DFT results

In the lab, RbPb(CO3)F (P-6m2) shows a band gap of 4.1 eV (powder, 295 K, diffuse reflectance absorption edge). RbPb(CO3)F [P-6m2] was studied in HSE, where its calculated band gap E_g equals 4.5 eV.
NaAlSiS4 [I-4] was studied in an optimally tuned hybrid, where its calculated band gap E_g equals 5.9 eV.